Computed values

Crystal & Symmetry & System & Theory & Remark & Result & lab value \\
\hline
Cd$_4$HgS$_3$Te$_2$ & R3m & shear strain of +6.75% between the [11$\bar{2}$0] and [1$\bar{1}$00] directions & PBEsol+D3(BJ) & - & strain energy 6.106 meV/atom; shear component of the stress tensor 1.077 GPa & - \\
Li$_3$Na$_3$Po$_2$Te & Imm2 & +2.25% axial strain along [001] at fixed cross-section & r2SCAN & - & static ε$_r$ 9.0 & - \\
CdLa$_2$O$_6$Si & R$\bar{3}$ & - & SevenNet-l3i5 (machine-learned potential) & - & cell volume per atom 12.8 Å³/atom & - \\
SSe$_2$TeZn$_4$ & P$\bar{4}$m2 & - & r2SCAN & - & elastic tensor component C$_{13}$ 50.91 GPa; elastic tensor component C$_{33}$ 85.49 GPa; elastic tensor component C$_{44}$ 39.74 GPa; Poisson's ratio (Voigt–Reuss–Hill average) 0.298; speed of sound (longitudinal, polycrystalline) 4.462 km s⁻¹; aggregate shear-wave velocity V$_S$ 2.392 km s⁻¹ & - \\
AsNi$_5$Si & P4/mmm & -0.5% [001] uniaxial strain & r2SCAN & - & cell volume per atom 11.6 Å³/atom & - \\
InNZr$_2$ MAX phase & - & +1.5% isotropic strain within the (0001) plane & PET-OMat-S (machine-learned potential) & - & lowest zone-center optical phonon frequency (negative if imaginary) 59.16 cm⁻¹ & - \\
BaZnOS & P63mc & - & PBEsol+U+D4 & without LO-TO splitting & highest optical phonon frequency at Γ 599 cm⁻¹ & - \\
AsGa$_3$InSb$_3$ & P3m1 & - & PBEsol & - & cell volume per atom 28.5 Å³/atom & - \\
Y3NiCu2Al3 & P-62m & - & optB86b-vdW & - & electronic DOS in a window of about ±0.2 eV centered on the Fermi energy 0.798 states/eV per atom & - \\
C$_2$V$_3$ & R$\bar{3}$c & - & MACE-MPA-0 (machine-learned potential) & - & B$_0$ 300 GPa & - \\
Be$_2$Br$_3$I & P1 & - & MGGAC & - & calculated bandgap 6.25 eV & - \\
CsCl-type RuSi & Pm-3m & - & PBEsol & - & B$_0$ 276 GPa & - \\
Ge$_4$STe$_3$ & R$\bar{3}$m & - & HISS+SOC & - & calculated min. direct gap 0.369 eV & - \\
AgCsRbSb & Ama2 & +1.5% isotropic strain within the (001) plane & MN12-SX & - & calculated bandgap 1.24 eV & - \\
rocksalt PbSe & - & - & PBEsol & - & cell volume per atom 28.3 Å³/atom & volume = 28.45 Å³/atom (120 K, diffraction) \\
Co$_2$FeMnNi$_8$ & Fmm2 & - & optB88-vdW & - & calculated bandgap 0.00 eV & - \\
CdPb$_2$Sn$_2$Te$_5$ & Imm2 & - & HSE06 & - & cell volume per atom 32.3 Å³/atom & - \\
AlInS$_2$ & C2/c & - & v2-sregTM & - & calculated bandgap 0.80 eV & - \\
IrCo7 & Fm-3m & - & r²SCAN+rVV10 & - & calculated bandgap 0.00 eV & - \\
AgAl$_3$Cu$_2$Sc$_2$Zr & Amm2 & - & HSE06 & - & electronic DOS in a window of about ±0.2 eV centered on the Fermi energy 0.453 states/eV per atom & - \\
Al$_3$As$_2$InN$_2$ & Cm & - & r2SCAN & - & lowest zone-center optical phonon frequency (negative if imaginary) 39.44 cm⁻¹ & - \\
CaPPt & P6$_3$/mmc & - & rev-vdW-DF2 & - & cell volume per atom 19.8 Å³/atom & - \\
Al$_3$In$_2$N$_5$ & R$\bar{3}$m & - & HISS & - & calculated bandgap 4.28 eV & - \\
Al$_2$BeSeTe$_3$ & P1 & -1.5% [100] uniaxial strain & r2SCAN & - & static ε$_r$ 9.0 & - \\
Te & C2 & - & PBEsol & - & calculated bandgap 0.00 eV & Te (helical chains): band gap = 0.33 eV \\
ILaLiN & R3m & - & PET-OMAD-S+D3(BJ) (machine-learned potential) & - & heat of formation -1.32 eV atom⁻¹ & - \\
Cl$_4$GeSi & Pmn2$_1$ & +1% isotropic strain within the (100) plane & HSE06+D3 & without LO-TO splitting & highest optical phonon frequency at Γ 613 cm⁻¹ & - \\
Mg$_2$N$_4$SiSn & I$\bar{4}$2m & - & PET-OMAD-S (machine-learned potential) & - & elastic tensor component C$_{44}$ 106.5 GPa; Poisson's ratio (Voigt–Reuss–Hill average) 0.276 & - \\
Sc2PdAu & Fm-3m & - & TM & - & electronic DOS in a window of about ±0.2 eV centered on the Fermi energy 0.759 states/eV per atom; average v$_F$ 5.358 10⁵ m/s & - \\
Cd$_5$S$_2$Se$_2$Te & Imm2 & - & PBEsol & - & m$_e$* 0.06 mₑ & - \\
LaPd2Au2Ag & Imm2 & - & r2SCAN & - & electronic DOS in a window of about ±0.4 eV centered on the Fermi energy 0.237 states/eV per atom; maximum zone-centre vibrational frequency of the computational cell 239.1 cm⁻¹ & - \\
SrLuCo4Ge4 & Cmmm & - & HSE06 & - & electronic DOS in a window of about ±0.4 eV centered on the Fermi energy 0.259 states/eV per atom; G$_{VRH}$ 83.41 GPa; Young's modulus (Voigt–Reuss–Hill average) 203.5 GPa; maximum zone-centre vibrational frequency of the computational cell 310.6 cm⁻¹; enthalpy of mixing ΔH$_{mix}$ from the I4/mmm end members LuCo$_2$Ge$_2$ and SrCo$_2$Ge$_2$ 27.17 meV/atom; Poisson's ratio (Voigt–Reuss–Hill average) 0.220 & - \\